formula  symmetry  case  theory  result  measured
monoclinic La$_2$CoCu  P2$_1$/m, No. 11  -  DFT (r2SCAN)  N_5d(E$_F$) of La in states/(eV·La atom) 0.72; N_4f(E$_F$) of La in states/(eV·La atom) 0.079; N_3d(E$_F$) of Co in states/(eV·Co atom) 0.51; N_3d(E$_F$) of Cu in states/(eV·Cu atom) 0.062  -
orthorhombic TiTa$_{14}$Ru  Cmmm, No. 65  -  DFT (r2SCAN)  magnetisation μ$_{0M}$ 0.043 T; spin polarisation at the Fermi level 1 %  -
triclinic C$_{16}$H$_{10}$N$_4$  P$\bar{1}$, No. 2  -  r2SCAN+rVV10  ΔH$_f$ 0.0 eV atom⁻¹  -
Ta3Nb4  I4/mmm  -  DFT (r2SCAN)  average Ta Bader charge -0.11 e; average Nb Bader charge 0.08 e  -
tetragonal BaGd$_2$PdO$_5$  P4/mbm, No. 127  -  DFT (r2SCAN)  modulus of the gadolinium nuclear quadrupole coupling e²Qq/h 314 MHz; Gd NQR frequency ν$_{NQR}$ (highest line) 157 MHz  -
monoclinic TlCrAsO$_6$  C2, No. 5  -  DFT (r2SCAN)  hole effective density of states (Nv) at room temperature 5.2e+19 cm^-3; energy separation to the next valence band of the same spin 0.55 eV; ΔE to VB top of opposite spin 1.22 eV  -
tetragonal MnCuZn$_2$  P4/mmm, No. 123  -  DFT (r2SCAN)  unscreened plasma frequency 6.30 eV; Fermi-surface rms average of v$_F$ 8.01 ×10⁵ m/s; product of resistivity and mean free path 10.3 ×10⁻¹⁶ Ω m²; minimum plasma frequency 6.22 eV; maximum plasma frequency 6.34 eV; resistivity scaling figure of merit ρλ for the best axis 9.69 ×10⁻¹⁶ Ω m²  -
tetragonal Ba$_2$Mg$_4$In$_3$Al  P$\bar{4}$m2, No. 115  -  DFT (r2SCAN)  average Ba Bader charge 1.20 e; average Mg Bader charge 1.26 e; average In Bader charge -2.04 e; average Al Bader charge -1.30 e  -
orthorhombic CrCo$_5$Ir$_6$  Immm, No. 71  Ir-193 Moessbauer spectrometry  DFT (r2SCAN)  average isomer shift relative to Ir metal 0.65 mm/s  -
cubic Li$_4$Au$_3$F$_{12}$  Im$\bar{3}$, No. 204  -  hybrid DFT (HSE06)  computed spin-resolved band gap (one channel) 4.23 eV  -
monoclinic BaSrCrAmO$_6$  C2/c, No. 15  -  r2SCAN+U  size of the spin moment per chromium atom with spin-orbit interaction included 2.36 μ_B; size of the spin moment per americium atom with spin-orbit interaction included 3.78 μ_B  -
Li2O2  P-62m  -  DFT (r2SCAN)  linear pressure coefficient of E$_g$ 5.7 meV/GPa; computed hydrostatic deformation potential of the gap (dE_g/dlnV) -0.47 eV; computed hydrostatic deformation potential of the lowest direct gap (dE/d ln V) -1.89 eV; bulk modulus −V(∂P/∂V) 82.1 GPa  Li2O2 (P63/mmc): bulk modulus 94.77 GPa (powder, synchrotron XRD in a diamond anvil cell to 57 GPa)